DFT results

* tetragonal Sb2OS2 (#129): r²SCAN+D4 atomic volume 19.9 Å³ per atom [lab value: Sb2OS2 (P-1): volume 21.36 Å³/atom (diffraction)]
* monoclinic ScV2O6 (#8): r²SCAN+U largest atomic magnetic moment 0.70 Bohr magnetons, volume magnetization μ0M 0.00 T, energetic preference for ferromagnetism over the lowest-lying alternative ordering -19 meV per magnetic atom
* monoclinic Au2GaTe3(101) surface (#9): learned potential, on a structure that it relaxed and DFT didn't adsorption energy of OH predicted by a machine-learned interatomic potential on its own optimized structure, with no DFT optimization 0.25 eV
* Cd2ZnS3 (Imm2): r²SCAN+rVV10 crystallographic density Dx 4.66 g/cc, energy relative to the most stable decomposition products 11 meV per atom, cohesive energy Ec 3.09 eV per atom
* Nb5In (C2/m), (310) surface: r2SCAN electron work function 4.32 eV
* wurtzite BP: derived from a search for surface states (r²SCAN) surface band gap as a percentage of the bulk gap at the semi-local level 39 %
* monoclinic Ni4GaGe3 (#8): r2SCAN crystallographic density Dx 8.21 g/cc, energy relative to the most stable decomposition products 26 meV per atom, cohesive energy Ec 4.41 eV per atom, D(EF) 0.44 per eV per atom
* tetragonal BaSnCl2F2 (#99): HSE06 computed lowest direct bandgap 4.61 eV, computed electronic band gap Eg with SOC included 3.94 eV, crystallographic density Dx 4.65 g/cc, energy relative to the most stable decomposition products 54 meV per atom